{"compound": "monoclinic ZnNa2Ge2S6", "space_group": "Cc", "method": "LAK", "formation energy [eV/atom]": -0.9}
{"compound": "rock-salt cobalt monoxide", "method": "BLYP", "spin moment of Co [μB]": 2.36, "expt.": "ordered moment 3.7 μB (rock salt, for Co)"}
{"compound": "C14 Laves phase Cr2Ti", "method": "DFT-r2SCAN", "lattice constant a [Å]": 4.856, "lattice constant c [Å]": 7.784, "expt.": "a = 4.932, c = 7.961 Å (γ2, hexagonal high-temperature form, X-ray diffraction)"}
{"compound": "MoSi2-type Al2Os", "method": "PBE0", "volume [Å³/atom]": 14}
{"compound": "rhombohedral perovskite cesium germanium triiodide", "method": "optB88-vdW", "theoretical band gap [eV]": 0.9, "expt.": "band gap 1.6 eV"}
{"compound": "α-Sn2Hg3K2S8", "method": "PBE+D3", "theoretical least direct gap [eV]": 1.83}
{"compound": "CdCl2-type cobalt(II) chloride", "method": "revTPSS", "remark": "it relaxed far from the starting structure", "spin moment of Co [μB]": 2.56, "expt.": "ordered moment 3.1 μB (rhombohedral, for Co, neutron diffraction)"}
{"compound": "trigonal dichromium nitride", "space_group": "P-31m", "method": "PBE0", "spin moment of Cr [μB]": 2.55}
{"compound": "Ba3V2O8", "space_group": "R-3m", "method": "B3LYP", "lattice constant a [Å]": 5.889, "lattice constant c [Å]": 21.433, "expt.": "a = 5.785, c = 21.317 Å (powder X-ray diffraction)"}
{"compound": "diamond cubic silicon", "system": "single point on the r2SCAN geometry", "method": "G0W0 and the Wannier-Mott model, for the lowest exciton, which may be dark or indirect", "remark": "estimated for the indirect exciton, with the direct one at 3.38 eV, and with the binding by the Wannier–Mott model", "theoretical optical gap [eV]": 1.32, "expt.": "band gap 1.12 eV (adamantine, 300 K)"}
{"compound": "CrP4", "space_group": "C2/c", "method": "RPBE", "formation energy [eV/atom]": -0.2}
{"compound": "hexagonal perovskite Nb4Ba5O15", "method": "PBE+D3", "electronic permittivity": 5.04}
{"compound": "EuO", "space_group": "Fm-3m", "method": "MACE-MPA-0 (a learned potential that was trained on PBE), at its own relaxed structure and not DFT's", "volume [Å³/atom]": 16, "expt.": "volume 17.01 Å³/atom (diffraction)"}
{"compound": "AuSe", "space_group": "C2/m", "method": "optB88-vdW", "lattice constant a [Å]": 8.252, "lattice constant b [Å]": 3.761, "lattice constant c [Å]": 6.500, "cell angle β [degrees]": 106.80, "expt.": "a = 8.355, b = 3.663, c = 6.262 Å (X-ray diffraction, on the paper's own axes)"}
{"compound": "orthorhombic tantalum(V) nitride", "system": "single point on the r2SCAN geometry", "method": "HSE06 with spin-orbit coupling", "theoretical least direct gap [eV]": 2.48}
{"compound": "orthorhombic molybdenum tribromide", "space_group": "Pmmn", "method": "DFT-r2SCAN", "formation energy [eV/atom]": -0.8, "expt.": "MoBr3 (phase not stated): formation enthalpy -284 kJ/mol (298 K)"}
{"compound": "orthorhombic GeS2", "space_group": "Fdd2", "method": "DFT-HSE06", "remark": "it relaxed far from the starting structure", "formation energy [eV/atom]": -0.4, "expt.": "GeS2 (P21/c): formation enthalpy -125 kJ/mol (at 298 K, by fluorine bomb calorimetry)"}
{"compound": "hexagonal barium manganite", "space_group": "P63mc", "method": "DFT (LDA)", "highest phonon at Γ with LO-TO splitting [cm⁻¹]": 697}
{"compound": "A15 trichromium silicide", "method": "DFT (LDA)", "bulk modulus [GPa]": 283}
{"compound": "cubic RhHf", "space_group": "Pm-3m", "method": "RPBE", "spin moment of Rh [μB]": 0.00}
{"compound": "TaFe2", "space_group": "P63/mmc", "method": "DFT-PBEsol", "volume [Å³/atom]": 12}
{"compound": "monoclinic trititanic acid", "space_group": "C2/m", "method": "SCAN", "volume [Å³/atom]": 12, "expt.": "volume 11.31 Å³/atom (300 K, diffraction)"}
{"compound": "orthorhombic Sr2V3O18Se5", "space_group": "Pnma", "method": "DFT-r2SCAN", "spin moment of V [μB]": 0.70}
{"compound": "beta-potassium hexafluoroaluminate", "space_group": "I4/m", "method": "BLYP", "formation energy [eV/atom]": -3.3, "expt.": "K3AlF6 (I41/a): formation enthalpy -3326.3 kJ/mol (298 K)"}
{"compound": "orthorhombic chromium arsenide", "method": "optB86b-vdW", "formation energy [eV/atom]": -0.2}
{"compound": "double perovskite cesium sodium iron chloride", "space_group": "Fm-3m", "method": "DFT-HSE06", "remark": "the highest polar mode's", "TO phonon at Γ [cm⁻¹]": 246}
{"compound": "green phase Gd211", "method": "DFT-HSE06", "remark": "in its own antiferromagnetic order", "net magnetic moment [μB/atom]": 0.0}
{"compound": "CsCl-type ammonium chloride", "space_group": "P-43m", "method": "DFT-PBEsol", "formation energy [eV/atom]": -0.7, "expt.": "NH4Cl (solid, Pm-3m): formation enthalpy -314 kJ/mol (298 K)"}
{"compound": "alpha-InCl", "space_group": "P213", "method": "SCAN", "theoretical least direct gap [eV]": 2.57}
{"compound": "YAl2", "space_group": "Fd-3m", "method": "vdW-DF3-opt2", "lattice constant a [Å]": 7.833, "expt.": "a = 7.863 Å (powder XRD)"}
{"compound": "Th3P4-type La3Se4", "method": "DFT-r2SCAN", "volume [Å³/atom]": 27, "expt.": "volume 26.45 Å³/atom (diffraction)"}
{"compound": "tetragonal FeTe", "space_group": "P4/nmm", "method": "HSE06+D3", "remark": "D3 may have made this false", "volume [Å³/atom]": 24, "expt.": "FeTe (P63/mmc): volume 17.67 Å³/atom (diffraction)"}